According to DFT-r2SCAN, ScRuGe [P6̄2m] (-1.2% biaxial strain in the (0001) plane) (remark: doubtful) has an E_strained − E_unstrained of 3.917 meV atom⁻¹. At the DFT-PBEsol level, YScAlN₃ [Imm2] (at 4 GPa) shows a calculated direct gap E_g,dir of 0.949 eV. According to GFN1-xTB (tight binding), Ti3O5 [C2/m] has a V/N of 9.9 A^3/atom. In experiments on Ti3O5 (C2/m), the volume is 10.93 Å³/atom (diffraction). At the DFT (LDA) level, KMgSb [P4/nmm] shows a calculated direct gap E_g,dir of 1.282 eV. At the DFT (LDA) level, Ni₆Sn₂BiSb [Pmm2] shows a DOS near E_F (about ±0.2 eV) of 0.538 states/eV per atom. According to DFT-PBEsol, Co₂PdGe [Fm3̄m] (on the lattice of Co2NiGe) has a DOS near E_F (about ±0.2 eV) of 1.192 states/eV per atom, a ⟨v_F⟩ of 2.521 10⁵ m/s, a DOS spin polarization near E_F of -56.62 % and a highest spin magnetic moment among all atomic sites of 0.923 μ_B. At the DFT-PBE level, Sc₂Mn₂Os₃B₄ [Pbam] shows an a of 8.394 angstrom, a b lattice parameter of 9.787 angstrom and a lattice parameter c of 2.992 angstrom. At the DFT-PBE level, ordered Sn₀.₅Si₀.₅O₂ [P6̄m2] shows a D_calc of 2.558 g/cc, a ⟨d_NN⟩ of 1.696 angstrom, an a of 5.784 angstrom, a lattice parameter c of 9.447 angstrom and a mean distance d_avg of the 4 nearest atoms from the Sn site of 1.922 angstrom. According to GW (G0W0@PBE), ordered Hf₀.₇₅Ti₀.₂₅O₂ [P4̄2m] (on the lattice of Hf3ZrO8) has a calculated direct gap E_g,dir of 5.433 eV. At the DFT-PBE level, GeHf3O8 [P2/m] shows a V/N of 12.0 A^3/atom. According to SevenNet-0 (machine-learned potential), MgAl [P2/m] (-0.5% uniaxial strain along [001]) has an E_strained − E_unstrained of 0.038 meV atom⁻¹ and a uniaxial stress σ (positive in tension) of -0.123 GPa. At the MACE-MPA-0 (machine-learned potential) level, WMnCo₂P₂ [Pmn2₁] shows a bulk modulus of 171 GPa.